Simulation summary

Formula & Space group & Case & Functional & Remark & Result & experiment \\
\hline
Cd₂HgZn₂Te₅ & R3m & - & DFT-r2SCAN & - & hole mass (harmonic mean over directions) 0.199 m_e & - \\
NaK₂Br₃ & I4/mmm & on the lattice of NaK2Cl3 & DFT-PBEsol & - & computed smallest direct gap 4.494 eV & - \\
Sc₂InAlN₄ & P3m1 & - & TASK & - & mean electron effective mass 0.36 m_e & - \\
Sc₂Co₃Ga & R3̄m & at 2.5 GPa & DFT-r2SCAN & - & volume 14 Å³/atom & - \\
Tl2H2I3Br & Fmm2 & - & rVV10 & - & energy of mixing from TlHBr2 and TlHI2 in the I4/mcm structure 3.553 meV/atom & - \\
Rb₂MnCl₅Br & I4mm & - & DFT-r2SCAN & without LO-TO splitting & highest zone-center phonon frequency 342 cm-1 & - \\
TaNbAsP & Pc & - & SOGGA & - & shear modulus (Hill average) 112.8 GPa; Young's modulus (Hill average) 285.6 GPa; Poisson's ratio (Hill average) 0.266; longitudinal speed of sound in a polycrystal 6.019 km/s; transverse speed of sound in a polycrystal 3.399 km/s; elastic Debye temperature 445.3 K & - \\
CsKAuP & Ama2 & - & r2SCAN+D3(BJ) & doubtful: it includes the strain energy of another functional's geometry & formation energy -0.6 eV/atom & - \\
chalcopyrite MgSiAs₂ & - & +3% biaxial strain in the (001) plane, other dimensions held & r2SCAN+D3(BJ) & - & computed band gap 1.5 eV & unstrained MgSiAs2 (I-42d): band gap 1.83 eV \\
PbBiO₂F & P2₁/m & +1.5% uniaxial strain along [001], other dimensions held & DFT-PBEsol & - & lowest optical phonon at the zone centre (negative if imaginary) 56.75 cm⁻¹; mean electronic relative permittivity 5.023; long-wavelength refractive index (mean over directions) 2.241 & - \\
TiTaW₄ & Cmmm & - & TPSS & doubtful: it includes the strain energy of another functional's geometry & formation energy -0.1 eV/atom & - \\
Au₂SbAsS₄ & P1 & - & DFT-r2SCAN & without LO-TO splitting & highest zone-center phonon frequency 412 cm-1 & - \\
SrNiRuGe₂ & I4̄m2 & +3% biaxial strain in the (001) plane & DFT-HSE06 & - & density of states within about 0.2 eV of the Fermi level 0.315 states/eV per atom; energy relative to the unstrained cell 18.70 meV/atom; mean in-plane stress, positive in tension 5.193 GPa & - \\
Cs₂SeI₄ & I4/mmm & +2.4% biaxial strain in the (001) plane & optB88-vdW & without LO-TO splitting & highest zone-center phonon frequency 138 cm-1 & - \\
Na₂Ga₂TeSe₃ & C2 & - & DFT-HSE06 & - & volume 28 Å³/atom & - \\
Mg3TiIr4 & P4/mmm & - & LAK & - & volume 15 Å³/atom & - \\
CrCuTe₄ & P2/m & - & DFT (LDA) & - & net magnetic moment 0.4 μB/atom & - \\
NaSe & R3m & - & evGW0@r2SCAN & - & computed smallest direct gap 2.401 eV & - \\
HgZnSeS & Cc & - & Stillinger-Weber (force field) & - & volume 24 Å³/atom & - \\
Ag2ZrCl6 & R-3 & - & DFT-PBEsol & - & computed band gap 2.4 eV & - \\
KScS₂ & P3̄m1 & - & DFT-PBEsol & - & elastic Debye temperature 394.1 K & - \\
Y₆SbAs₃Se₂ & C2 & - & DFT-PBEsol & without LO-TO splitting & highest zone-center phonon frequency 223 cm-1 & - \\
NiRu₃ & C2/m & - & DFT-HSE06 & - & volume 13 Å³/atom & - \\
ilmenite-type ZnSnO₃ & R3̄ & - & DFT-HSE06 & - & computed band gap 3.4 eV & band gap 3.7 eV (powder, optical absorption) \\
Ta₂SiC & R3̄m & on the lattice of Ta2GaC & DFT-r2SCAN & - & mean distance to the nearest neighbour 2.341 Å; mean distance from the Si site to its 12 nearest neighbours 2.976 Å & - \\
VNbC2 & P-6m2 & - & DFT-PBEsol & - & formation energy -0.3 eV/atom & - \\
GeF4 & I-43m & at 1 GPa & PBEsol+D3(BJ) & - & volume 14 Å³/atom & GeF4 (I-43m) at ambient pressure: volume 16.50 Å³/atom (diffraction) \\
Rb2NaCdF6 & Fm-3m & - & PET-MAD-S 1.6 (machine-learned potential) & - & shear modulus (Hill average) 21.06 GPa; Young's modulus (Hill average) 53.57 GPa; elastic constant C11 75.17 GPa; elastic constant C12 21.09 GPa; elastic constant C44 17.81 GPa; Poisson's ratio (Hill average) 0.272 & - \\
WPt₂ & Immm & -0.75% uniaxial strain along [100] & DFT-PBEsol & - & density of states within about 0.2 eV of the Fermi level 0.545 states/eV per atom; mean Fermi velocity 5.794 10⁵ m/s; energy relative to the unstrained cell 1.038 meV/atom; uniaxial stress, positive in tension -3.163 GPa & - \\
AlB2-type TiB₂ & P6/mmm & - & DFT-PBEsol & - & elastic constant C33 477.3 GPa; elastic constant C44 275.9 GPa; highest zone-centre vibration of the computed cell 904.0 cm⁻¹; Poisson's ratio (Hill average) 0.119; longitudinal speed of sound in a polycrystal 11.69 km/s; transverse speed of sound in a polycrystal 7.691 km/s & C33 440 GPa (hexagonal, single crystal, 298 K), C44 263.2 GPa (single crystal, 300 K, rectangular parallelepiped resonance), Poisson's ratio 0.11 (polycrystal), longitudinal speed of sound 11.4 km/s (polycrystal, 293 K, evaluation of measured elastic moduli), transverse speed of sound 7431 m/s (ceramic) \\
LaAuGa6 & P4/mmm & at 20 GPa & DFT-PBEsol & - & computed band gap 0.0 eV & - \\
LiFeF₆ & P312 & on the lattice of LiRuF6 & DFT-r2SCAN & - & lowest optical phonon at the zone centre (negative if imaginary) 112.9 cm⁻¹ & - \\